Simulation summary

K2BaPo2 in P-3m1, no. 164 by DFT-r2SCAN → volume per atom 46.8 Å3/atom
Li2Gd3Mg13Ru2 in P4/mmm, no. 123 by DFT-r2SCAN → volume per atom 22.1 Å3/atom
Mg5O4F2 in P-3m1, no. 164 by r²SCAN+rVV10 → volume per atom 9.7 Å3/atom
RbC8I in Pm, no. 6 by rev-vdW-DF2 → volume per atom 16.4 Å3/atom
CsSnF5 in P4/mmm by r²SCAN+rVV10 → volume per atom 20.5 Å3/atom
RbKGe2Cl6 in R3 by r²SCAN+rVV10 → volume per atom 29.1 Å3/atom
ZnP2O6 in C2, no. 5 by DFT-r2SCAN → volume per atom 12.8 Å3/atom; vs observed: ZnP2O6 (C2/c): volume = 11.31 Å³/atom (diffraction)
Gd3Ru2Si3 in Cmcm by DFT-r2SCAN → volume per atom 19.6 Å3/atom
ScNi2Al3 in P4/mmm, no. 123 by DFT-r2SCAN → volume per atom 14.3 Å3/atom
VRe2 in P-3m1, no spin by DFT-r2SCAN → volume per atom 14.2 Å3/atom
NbBe2H9 in P1, no. 1 by DFT-r2SCAN → volume per atom 8.2 Å3/atom
EuBrCl in Pnma, no. 62 by DFT-r2SCAN → volume per atom 26.9 Å3/atom
orthorhombic As by DFT-PBE → volume per atom 24.8 Å3/atom; vs observed: volume = 22.43 Å³/atom (diffraction)
Pd2In in Pnma, no. 62 by DFT-PBE → volume per atom 17.0 Å3/atom
BaPbAu2Cl4F2 in Cmm2, no. 35 by DFT-r2SCAN → volume per atom 24.3 Å3/atom
LiMnRuCl6 in P312, no. 149 by r²SCAN+U+rVV10 → volume per atom 21.5 Å3/atom